## Ga7AlTe2Se6 (No. 156)
HSE06+D3 results
lattice constant a: 3.838 Å
lattice parameter c: 33.17 Å
mass per unit volume: 4.881 g/cc
average nearest-neighbor distance: 2.482 Å
shortest Se–neighbor distance in the first coordination shell: 2.466 Å
first-shell Se bond distance (max.): 2.486 Å

## Mg2CdI6 (No. 12), at 8 GPa
HSE06+D3 results
lattice constant a: 16.89 Å
cell length b: 3.927 Å
lattice parameter c: 7.751 Å
mass per unit volume: 6.092 g/cc
average nearest-neighbor distance: 2.807 Å
shortest Mg–neighbor distance in the first coordination shell: 2.798 Å

## Au2ZnGeS4 (No. 31)
r²SCAN results
lattice constant a: 7.530 Å
cell length b: 7.157 Å
lattice parameter c: 6.482 Å
mass per unit volume: 6.276 g/cc
average nearest-neighbor distance: 2.276 Å

## MgCuSTe (No. 123), at 3 GPa
r²SCAN results
lattice constant a: 3.693 Å
lattice parameter c: 5.608 Å
mass per unit volume: 5.374 g/cc
average nearest-neighbor distance: 2.611 Å
shortest Mg–neighbor distance in the first coordination shell: 2.611 Å
first-shell Mg bond distance (max.): 2.804 Å

## Sn2Te3 (R-3m)
rVV10 results
lattice constant a: 4.354 Å
lattice parameter c: 61.66 Å
mass per unit volume: 6.105 g/cc
average nearest-neighbor distance: 3.042 Å

## rock-salt InTe, -2.4% uniaxial strain along [111]
r²SCAN results
lattice constant a: 6.218 Å
mass per unit volume: 6.702 g/cc
average nearest-neighbor distance: 3.109 Å
shortest In–neighbor distance in the first coordination shell: 3.109 Å
first-shell In bond distance (max.): 3.109 Å
average lateral strain: 0.861 %
lab value: InTe (NaCl type, Fm-3m): a = 6.154 Å (metastable, retained from high pressure, X-ray powder diffraction); unstrained InTe (tetragonal, I4/mcm): density 6.29 g/cm³

## V3Pd2Pt (No. 123), +2.4% uniaxial strain along [110]
r²SCAN results
lattice constant a: 2.686 Å
lattice parameter c: 11.65 Å
mass per unit volume: 11.08 g/cc
average nearest-neighbor distance: 2.686 Å
shortest V–neighbor distance in the first coordination shell: 2.686 Å
first-shell V bond distance (max.): 2.745 Å

## Y2Au3Si (No. 25)
r²SCAN results
lattice constant a: 3.588 Å
cell length b: 4.382 Å
lattice parameter c: 7.993 Å
mass per unit volume: 10.53 g/cc
average nearest-neighbor distance: 2.717 Å
shortest Au–neighbor distance in the first coordination shell: 2.473 Å

## Ti2STe3 (No. 6)
r2SCAN+rVV10 results
lattice constant a: 6.398 Å
cell length b: 3.677 Å
lattice parameter c: 6.596 Å
mass per unit volume: 5.464 g/cc
average nearest-neighbor distance: 2.592 Å
cell angle beta (conventional cell): 90.84 degrees

## AlB4N5 (No. 82), -3% uniaxial strain along [001]
HSE06 results
lattice constant a: 5.968 Å
lattice parameter c: 3.665 Å
mass per unit volume: 3.568 g/cc
average nearest-neighbor distance: 1.588 Å
shortest N–neighbor distance in the first coordination shell: 1.559 Å
first-shell N bond distance (max.): 1.603 Å

## C16H8Br8GaS4Se8 (No. 15), -0.5% uniaxial strain along [001]
r2SCAN+D3(BJ) results
lattice constant a: 38.41 Å
cell length b: 7.155 Å
lattice parameter c: 12.97 Å
mass per unit volume: 3.292 g/cc
average nearest-neighbor distance: 1.565 Å
shortest C–neighbor distance in the first coordination shell: 1.089 Å
lab value: C16H8Br8GaS4Se8 (C2/c): a = 38.506, b = 7.214, c = 13.084 Å (293 K, X-ray diffraction, on the paper's own axes)

## Cu4ZnHgSn2Se4Te4 (No. 38)
r²SCAN results
lattice constant a: 8.509 Å
cell length b: 8.443 Å
lattice parameter c: 11.87 Å
mass per unit volume: 6.167 g/cc
average nearest-neighbor distance: 2.515 Å

## SrGe2P2 (No. 166)
r2SCAN+rVV10 results
lattice constant a: 3.877 Å
lattice parameter c: 25.15 Å
mass per unit volume: 4.487 g/cc
average nearest-neighbor distance: 2.617 Å
shortest Ge–neighbor distance in the first coordination shell: 2.514 Å
first-shell Ge bond distance (max.): 2.514 Å

## HfZrV2Se8 (No. 10), at 1 GPa
rev-vdW-DF2 results
lattice constant a: 6.180 Å
cell length b: 3.573 Å
lattice parameter c: 11.82 Å
mass per unit volume: 6.384 g/cc
average nearest-neighbor distance: 2.586 Å
shortest Hf–neighbor distance in the first coordination shell: 2.641 Å

## In2Ga2PSb3 (No. 156), at 4 GPa
r²SCAN results
lattice constant a: 4.253 Å
lattice parameter c: 14.20 Å
mass per unit volume: 5.711 g/cc
average nearest-neighbor distance: 2.595 Å
shortest Ga–neighbor distance in the first coordination shell: 2.527 Å
first-shell Ga bond distance (max.): 2.624 Å

## La2Pd4Ga3Si (No. 115)
r²SCAN results
lattice constant a: 4.408 Å
lattice parameter c: 9.939 Å
mass per unit volume: 8.089 g/cc
average nearest-neighbor distance: 2.673 Å